Calculated properties

Compound	Symmetry	Case	Method	Remark	Result	experimental value
Zr3Mn2GaN	Fd-3m	-	r²SCAN	-	bulk modulus 128 GPa	-
Sr₃Au₂O₄	P-42₁c	-	r²SCAN	-	formation energy -2.04 eV per atom	-
K3V2O6	I4/mmm	-	r2SCAN+U	-	energy above competing phases 157 meV/atom	-
VMo	Pm-3m	-	r²SCAN	-	volume 14.3 Å³ per atom	-
Y2AgV9S18	C2/m	-	r²SCAN	the magnetic order is undecided	largest atomic moment 1.65 μB; magnetisation 0.24 T; size of the spin polarisation at Fermi level 99 %; lead of parallel spins over the best other order -2 meV per magnetic atom	-
Zr2PtSb4	P21/m	-	r2SCAN+rVV10	-	formation energy -0.66 eV per atom	-
LiBeN	F-43m	-	r²SCAN	-	calculated least direct gap 5.89 eV	-
CoGaGeO₅	Pnnm	-	r2SCAN+U	-	density 5.01 g/cm³	-
La₂Mn₂Ge₂N	C2/m	-	r²SCAN	-	volume 19.6 Å³ per atom	-
La3Cu2InO9	P-3c1	(11-21) surface	r2SCAN+U	may be polar	surface energy 1.24 J/m²	-
Zr4IrSi4	C2/m	compare: mixture	LDA	-	volume in LDA 16.50 Å³ per atom; formation energy in LDA -1.065 eV per atom	-
Ba₂(VO)₃(PF₆)F₁₂	R32	no spin	HSE	-	calculated band gap 5.85 eV	-
Ni₃Ge₂	R-3m	(01-12) slab, no spin	r²SCAN	-	surface energy 1.35 J/m²	-
ZrTi₃Mn₄Fe₄	P-4m2	(001) slab	r²SCAN	-	surface energy 2.63 J/m²	-
Ca₂PdZrO₆	P2₁	-	r²SCAN	-	density 5.11 g/cm³; energy above competing phases 22 meV/atom; cohesive energy 5.72 eV/atom	-
BaYCuFeO₅	P4mm	-	HSE	-	calculated band gap 2.72 eV	-
MgAl2O4	C2221	-	r²SCAN	-	volume 12.3 Å³ per atom	MgAl2O4 (Fd-3m): volume = 9.45 Å³/atom (diffraction)
Ca₄SnO₅	P2₁/m	-	r²SCAN	-	density 3.95 g/cm³; energy above competing phases 65 meV/atom; cohesive energy 5.40 eV/atom; states at Fermi level 0.02 per eV per atom	-
TiCrMnC	P4/nmm	(110) slab	r²SCAN	-	surface energy 1.81 J/m²	-
FeCoAs	P-62m	-	r²SCAN	-	density 8.43 g/cm³; energy above competing phases 201 meV/atom; cohesive energy 4.12 eV/atom; states at Fermi level 0.28 per eV per atom	-
Sc₂Br₃	C2/m	no spin	r2SCAN+D4	-	formation energy -1.63 eV per atom	-
ZnSeF6	P63mc	-	r2SCAN+rVV10	-	volume 12.9 Å³ per atom	-
La₄Cu₄O₉	Pm	-	r2SCAN+U	-	bulk modulus 100 GPa	-
Sc7Pd3H8	P4/mmm	-	r²SCAN	-	shear modulus 53 GPa; Young's modulus 137 GPa	-